Simulation summary

formula, space group, case, functional, remark, result, measured
MoNNb, P4/nmm, -2% biaxial strain in the (001) plane, vdW-DF3-opt2, -, average volume per atom 12.0 A^3/atom, -
RuCuBi2O6, R3, at 2 GPa, DFT-LDA, not the ground state, magnetic moment per atom 0.00 μ_B/atom, -
Ca2SeTe, P4/mmm, -, DFT (r2SCAN), -, lowest q = 0 optical phonon frequency ν_opt (minus sign if imaginary) 69.17 1/cm; direction-averaged lattice contribution to the thermal conductivity at 300 K 6.409 W/(m·K); lattice thermal conductivity perpendicular to the c axis at 300 K 6.715 W/(m·K); c-axis component of the lattice thermal conductivity tensor at 300 K 5.795 W/(m·K); mean κ_lat of the monoisotopic crystal at T = 300 K 6.639 W/(m·K), -
Au2CdS4Si, Pmn2_1, on the lattice of Au2ZnSiS4, DD-PBE0+SOC, -, computed electronic band gap 2.15 eV, -
Al2As5Bi2In5, R3m, -, PET-MAD-S 1.6 (machine-learned potential), -, bulk modulus 52 GPa, -
Ag2O6SnTe, R3, -, DFT (PBEsol), -, average volume per atom 13.7 A^3/atom, -
WRu3Cu2, P4/mmm, -, DFT (PBEsol), -, bulk modulus 254 GPa, -
Mg3V2O8, Cmce, +0.5% biaxial strain in the (001) plane, DFT (r2SCAN), -, unit-cell edge length a 6.061 Å; cell parameter along the b axis 11.49 Å; length of lattice vector c 8.262 Å; ρ_calc 3.494 g/cc; mean nearest-neighbour (NN) spacing 1.789 Å; shortest V–X distance (X in the first shell) 1.695 Å, "Mg3V2O8 (Cmce): a = 6.061, b = 11.44, c = 8.312 Å (powder XRD, on the paper's own axes); unstrained Mg3V2O8 (orthorhombic, Cmce): density 3.473 g/cm³ (calculated crystallographic density)"
Pd2PtTeS5, Cm, -, HSE06+D3(BJ), -, "average DOS within approximately ±0.4 eV of the Fermi level 0.139 states/eV per atom; energy of mixing ΔE_mix (reference states: Pt3TeS5 and Pd3TeS5, both in space group Cm) -17.88 meV/atom", -
F3Mn, Pm-3m, -, DFT (r2SCAN), -, highest zone-center phonon frequency of the computed cell 540.0 1/cm; maximum site-projected spin moment 3.573 Bohr magnetons, "F3Mn (monoclinic, C2/c): ordered moment 4 μB (for Mn, neutron diffraction)"
MoSi2-type PdTi2, I4/mmm, +0.75% biaxial strain in the (110) plane, r²SCAN+rVV10, -, average DOS within approximately ±0.2 eV of the Fermi level 0.591 states/eV per atom; Fermi velocity averaged over the Fermi surface 4.414 10⁵ m/s, -
RbLaO2, R3m, -, DFT (r2SCAN), without LO-TO splitting, maximum zone-center phonon frequency (no LO-TO splitting) 419 1/cm, -
As3BeGe2MgP, P1, -, DFT (r2SCAN), -, polycrystalline longitudinal sound velocity 5.465 km s⁻¹; vt (polycrystal) 3.144 km s⁻¹; Debye temperature from elastic constants 373.6 K, -
CaSiZn, P6_3/mmc, -, LDA (VWN), -, computed electronic band gap 0.00 eV, -
kesterite Cu2Se4SnZn, I-4, at 6 GPa, GW (G₀W₀@r²SCAN), -, computed electronic band gap 0.50 eV, Cu2Se4SnZn (I-4) at ambient pressure: band gap 1.0 eV (direct)
O8Si3Sn, Immm, -, PET-OMat-S (machine-learned potential), -, bulk modulus 231 GPa, -
Rb4PbP2, R-3m, -, PBEsol+D3, -, average volume per atom 40.5 A^3/atom, -
FMgO2Sb, P2_1/m, -2% uniaxial strain along [001], hybrid DFT (HSE06), -, computed electronic band gap 4.36 eV, -
WAs2, P-6m2, -, DFT (PBEsol), -, average volume per atom 18.8 A^3/atom, -
open-framework Si (Si24), Cmcm, -0.8% uniaxial strain along [010], hybrid DFT (HSE06), -, average volume per atom 21.5 A^3/atom, "unstrained Si (Fd-3m): volume 20.02 Å³/atom (298 K, diffraction)"
Li2SbSc, P4/mmm, on the lattice of ScAg2Sb, DFT (r2SCAN), -, basal-plane ρλ 25.80 10⁻¹⁶ Ω m²; (ρλ)_c 55.60 10⁻¹⁶ Ω m², -
MoNb3S8, R3m, +3% biaxial strain in the (0001) plane, GFN1-xTB (tight binding), -, average volume per atom 17.0 A^3/atom, -
Sr2MgAu, Amm2, -, MS-B86bl, -, computed electronic band gap 0.00 eV, -
MgZn5, P-6m2, on the lattice of MgAl5, DFT (r2SCAN), -, mean nearest-neighbour (NN) spacing 2.806 Å; average distance from the Zn site to its 12 nearest neighbors 2.860 Å, -
AlNbO4, Cmmm, -, r²SCAN+D3(BJ), without LO-TO splitting, maximum zone-center phonon frequency (no LO-TO splitting) 847 1/cm, -
InAl5, P4/mmm, -, DFT (PBEsol), -, average DOS within approximately ±0.2 eV of the Fermi level 0.441 states/eV per atom; direction-averaged ωp 11.60 eV; basal-plane Drude plasma energy ħω_p 11.94 eV; c-axis unscreened plasma energy 10.91 eV; direction-averaged ρλ 5.485 10⁻¹⁶ Ω m²; basal-plane ρλ 5.192 10⁻¹⁶ Ω m², -
GePdTi, F-43m, -, DFT (PBEsol), -, directionally averaged hole effective mass (harmonic mean) 0.835 m₀; Voigt–Reuss–Hill shear modulus 55.03 GPa; VRH Young's modulus 147.1 GPa; stiffness matrix element C11 193.9 GPa; stiffness matrix element C12 127.8 GPa, -
Cd2Te3Zn, Imm2, -, PET-OMAD-S (machine-learned potential), -, direction-averaged lattice contribution to the thermal conductivity at 300 K 5.402 W/(m·K); mean κ_lat of the monoisotopic crystal at T = 300 K 5.504 W/(m·K), -
In2MgPd3, P-3m1, -, HSEsol, -, computed electronic band gap 0.00 eV, -
IrNb3Ni2, P4/mmm, -, SOGGA, -, average volume per atom 14.3 A^3/atom, -
Be2O4Pd, Cmmm, -, DFT (PBEsol), -, average volume per atom 8.4 A^3/atom, -
As2LiO6Ru, R3, -, HISS, not the ground state; doubtful, conduction-band effective mass 1.75 m₀, -